PBEsol gives RhGa3 (P42/mnm) an E_f of -0.43 eV atom⁻¹. Experiment gives it a formation enthalpy of -179 kJ/mol (by direct synthesis calorimetry).
revPBE predicts that ZnEu2BaO5 (Pnma) has a spin moment of europium of 6.05 μ_B.
PBE+D3 gives alpha-niobium hemicarbide (Pnma) an atomic volume of 13.7 Å3/atom.
SCAN gives L21 AlZrPd2 an E_f of -0.93 eV atom⁻¹.
vdW-DF-cx predicts that dicesium chromate (Cs2CrO4) (Pnma) has a theoretical energy gap of 3.15 eV.
r2SCAN0 gives HgSb4S8 (C2/c) a theoretical energy gap of 3.15 eV. When it is measured, the band gap is 1.68 eV.
AM05 predicts that sodium bromate (NaBrO3) (P213) has a G_iso of 15.1 GPa, an aggregate Young's modulus of 37.3 GPa, a Poisson's ratio (polycrystalline average) of 0.234, a c11 of 45.3 GPa, a c12 of 12.5 GPa and a c13 of 12.5 GPa. In experiments on it, the shear modulus is 16.69 GPa (cubic, single crystal, 300 K, Hill average of single-crystal constants, adiabatic, ultrasonic pulse), the Poisson's ratio is 0.263 (cubic, single crystal, 300 K, Hill average of single-crystal constants, adiabatic, ultrasonic pulse), the C11 is 55.7 GPa (single crystal, 298 K, ultrasonic) and the C12 is 17.6 GPa (single crystal).
r2SCAN+rVV10 with independent particles and HSE06's gap, where absorption reaches 1 per μm gives AlVTe2O8 (P21/c) (on the r2SCAN+rVV10 structure) a theoretical Eg,opt of 3.96 eV. In the lab, it shows a band gap of 2.9 eV (UV-vis diffuse reflectance).
optB86b-vdW gives HoNiSb (F-43m) an atomic volume of 20.7 Å3/atom. When it is measured, the volume is 20.46 Å³/atom (diffraction).
r2SCAN gives α-MoSi2 (I4/mmm) a bulk modulus K of 219 GPa. In experiments on it, the bulk modulus is 193.5 GPa (tetragonal, about 96% dense, 6.041 g/cc).
AM05 gives V4GaS8 (F-43m) a net spin moment of 0.03 μB per atom. In the lab, V4GaS8 (F-43m) shows a saturation moment per atom of 0.062 μB.
HSEsol gives dreyerite (bismuth orthovanadate) a bulk modulus K of 133 GPa. Experimentally, BiVO4 (C2/c) has a bulk modulus of 150 GPa.
r2SCAN+rVV10 predicts that filled skutterudite Ru4CeP12 has a theoretical min. direct gap of 0.51 eV. Experimentally, it has a band gap of 0.09 eV (filled skutterudite, resistivity).
optB86b-vdW gives Tl2O3 (Ia-3) an E_f of -0.77 eV atom⁻¹. Measurements on it find a formation enthalpy of -390.4 kJ/mol (cubic, 298 K).
r2SCAN+D4 gives orthorhombic heptachromium tricarbide (remark: in its own antiferromagnetic order) a net spin moment of 0.00 μB per atom.
PBE gives AlZrNi2 (Fm-3m) a unit-cell edge length a of 6.131 Å. Experimentally, AlZrNi2 (Fm-3m) has a = 6.12 Å.